Benchmark for PrFe2Si2 (I4/mmm)

Lattice constant c. Calculations give 9.421 Å with GGA-PBEsol. In the lab it is 10.026 Å (diffraction).

Volume. Calculations give 15.94 Å³/atom with PET-OMat-S (machine-learned potential), 15.99 Å³/atom with GGA-PBE, 14.76 Å³/atom with GGA-PBEsol and 16.76 Å³/atom with r2SCAN meta-GGA. Experiment gives 16.21 Å³/atom (diffraction).

Lattice constant a. Calculations give 3.958 Å with GGA-PBEsol. In the lab it is 4.021 Å (diffraction).